| crystal | space group | case | method | remark | result | experiment |
|---|---|---|---|---|---|---|
| SiMoTa<sub>2</sub>O<sub>8</sub> | P-4m2, no. 115 | - | DFT (PBE) | - | D<sub>calc</sub> 8.102 g/cm3; avg. NN distance r<sub>NN</sub> 1.979 Å; a 3.479 Å; unit-cell parameter c 10.39 Å; average Mo-site bond length (4 nearest neighbors) 2.027 Å | - |
| zinc cadmium gallium selenide (ZnCdGa<sub>4</sub>Se<sub>8</sub>) | C2, no. 5 | - | DFT (PBEsol) | - | mean atomic volume 24.4 Å3/atom | - |
| HfSnCl8 | P2 | - | PBE+D3(BJ) | - | computed bandgap 2.42 eV | - |
| Co<sub>3</sub>Ni<sub>5</sub>Ge<sub>2</sub>Si<sub>2</sub> | P3m1, no. 156 | - | DFT (r2SCAN) | - | mean atomic volume 10.9 Å3/atom | - |
| Cd<sub>3</sub>Zn<sub>3</sub>TeS<sub>2</sub>Se<sub>3</sub> | P31m, no. 157 | - | PET-OMat-S (machine-learned potential) | - | mean atomic volume 26.4 Å3/atom | - |
| FeMnPdNi intermetallic | Pmmm, no. 47 | - | DFT (PBE) | - | total magnetic moment per atom 1.86 μB per atom | - |
| AuCuNiSn intermetallic | Pmn2<sub>1</sub>, no. 31 | +1% uniaxial strain along [001] | PET-OMat-S (machine-learned potential) | - | mean atomic volume 15.4 Å3/atom | - |
| In<sub>5</sub>NP<sub>3</sub>As | Cc, no. 9 | Cc order with 42% unlike pairs | PBE+D3(BJ) | - | mean atomic volume 24.0 Å3/atom | - |
| MnAl2Te4 | Fmm2 | -2.4% biaxial strain in the (001) plane, other dimensions held | DFT (PBE) | - | total magnetic moment per atom 0.00 μB per atom | - |
| hafnium nickel silicide (HfNiSi) | F-43m, no. 216 | +1.5% uniaxial strain along [001] | GW (G0W0@PBEsol) | - | computed direct gap E<sub>g</sub>,dir 1.761 eV | - |
| PbCaHf2O6 | I-42m | - | SCAN | - | computed bandgap 3.76 eV | - |
| Pt2Pd2GeSi3 | Pm | - | PET-OMAD-S (machine-learned potential) | without LO-TO splitting | highest Γ-point phonon frequency 385 1/cm | - |
| SnW<sub>3</sub>S<sub>7</sub>Se | P3m1, no. 156 | - | DFT (LDA) | doubtful: it includes the strain energy of another functional's geometry | ΔH<sub>f</sub> -0.73 eV/atom | - |
| Tl2In2IClBr2 | P4mm | -2.4% uniaxial strain along [110] | DFT (PBE) | - | mean atomic volume 34.9 Å3/atom | - |
| ordered Sn<sub>0.5</sub>Si<sub>0.5</sub> | Pmma, no. 51 | -2% biaxial strain in the (010) plane | DFT (PBEsol) | - | a 4.163 Å; cell parameter along the b axis 4.248 Å; unit-cell parameter c 11.81 Å; D<sub>calc</sub> 4.670 g/cm3; avg. NN distance r<sub>NN</sub> 2.534 Å; minimum first-shell coordination distance d<sub>min</sub> of Si 2.412 Å | - |
| yttrium iron boride (YFe<sub>2</sub>B) | P6<sub>2</sub>22, no. 180 | - | DFT (PBE) | - | a 5.309 Å; unit-cell parameter c 6.808 Å | - |
| YGa2BN4 | P3m1 | - | GW (G0W0@PBE) | - | computed direct gap E<sub>g</sub>,dir 2.531 eV | - |
| TaWSe4 | P-6m2 | +0.5% biaxial strain in the (0001) plane | DFT (PBE) | - | N(E) within ~0.2 eV of E<sub>F</sub> 0.431 states/eV per atom | - |
| TaNbCN | R3m, no. 160 | - | DFT (PBEsol) | - | a 3.125 Å; unit-cell parameter c 15.37 Å; D<sub>calc</sub> 11.49 g/cm3; avg. NN distance r<sub>NN</sub> 2.179 Å; minimum first-shell coordination distance d<sub>min</sub> of Nb 2.167 Å; distance from niobium to the furthest atom in its first coordination sphere 2.293 Å | - |
| copper gallium oxide (CuGaO<sub>2</sub>) | P3m1, no. 156 | - | DFT (PBEsol) | - | N(E) within ~0.2 eV of E<sub>F</sub> 0.417 states/eV per atom; avg. Fermi velocity v<sub>F</sub> 1.264 10⁵ m/s; max. atomic spin moment m<sub>s</sub> 0.077 μ_B | - |
| CuAu-ordered Al<sub>0.5</sub>Ga<sub>0.5</sub>N | - | +2% biaxial strain in the (001) plane | DFT (LDA) | - | mean atomic volume 11.1 Å3/atom | - |
| WMoS<sub>2</sub>Se<sub>2</sub> | P3m1, no. 156 | +0.5% biaxial strain in the (0001) plane | HSE06@PBE | - | computed direct gap E<sub>g</sub>,dir 2.070 eV | WMoS2Se2 (alloy, P63/mmc): optical gap = 1.74 eV (nanostructure, UV-Vis absorbance) |
| yttrium scandium gallium nitride (YScGaN<sub>3</sub>) | P3m1, no. 156 | -1% biaxial strain in the (0001) plane | DFT (PBE) | - | strain component in the direction normal to (0001) 0.486 % | - |
| ordered NbSe<sub>1.5</sub>S<sub>0.5</sub> | - | ultrathin sheet, +2.25% biaxial strain in its plane | GFN1-xTB (tight binding) | - | N(E) within ~0.2 eV of E<sub>F</sub> 1.421 states/eV per atom; total energy per atom referenced to zero strain 6.656 meV/atom; avg. in-plane σ<sub>2D</sub> (tension > 0) 1.387 N/m | - |
| TiW intermetallic | P2<sub>1</sub>/m, no. 11 | +0.5% biaxial strain in the (001) plane | DFT (PBEsol) | - | distance from tungsten to the furthest atom in its first coordination sphere 3.248 Å; strain component in the direction normal to (001) -0.578 % | - |
| ScTlS2 | P63/mmc | - | GLLB-SC | - | direction-averaged hole mass m<sub>h</sub> (harmonic mean) 0.385 m_0 | - |
| niobium phosphide (NbP) | I4<sub>1</sub>md, no. 109 | - | DFT (PBEsol) | - | isotropic shear modulus μ (Hill approximation) 115.6 GPa; Hill-averaged Young's modulus 291.6 GPa; elastic modulus C<sub>11</sub> 348.6 GPa; elastic modulus C<sub>12</sub> 167.1 GPa; elastic modulus C<sub>13</sub> 134.6 GPa; elastic modulus C<sub>33</sub> 280.0 GPa | C11 = 350 GPa (tetragonal non-centrosymmetric, single crystal, 77 K, ultrasound pulse-echo), C33 = 280 GPa (tetragonal, 1.8 K, ultrasound pulse-echo with density) |
| LuYOsZn | F-43m | - | DFT (PBE) | - | computed bandgap 0.00 eV | - |
| WMoS<sub>3</sub>Se | P3m1, no. 156 | +0.5% biaxial strain in the (0001) plane | MACE-MPA-0+D3(BJ) (machine-learned potential) | - | total energy per atom referenced to zero strain 0.833 meV/atom; avg. in-plane stress (+ = tension) 1.435 GPa | - |
| zirconium selenide (ZrSe<sub>2</sub>) | - | ultrathin sheet | DFT (r2SCAN) | - | CBM depth below vacuum 5.15 eV | - |
| Ta<sub>2</sub>WCo<sub>9</sub> intermetallic | R3m, no. 160 | +1.5% uniaxial strain along [11-20], other dimensions held | PET-OMat-S (machine-learned potential) | - | total energy per atom referenced to zero strain 3.167 meV/atom; uniaxial stress (+ tensile, − compressive) 5.645 GPa | - |
| rock-salt LuS | Fm-3m, no. 225 | -3% biaxial strain in the (110) plane, other dimensions held | DFT (PBEsol) | - | avg. NN distance r<sub>NN</sub> 2.574 Å; minimum first-shell coordination distance d<sub>min</sub> of S 2.574 Å; distance from sulfur to the furthest atom in its first coordination sphere 2.614 Å | - |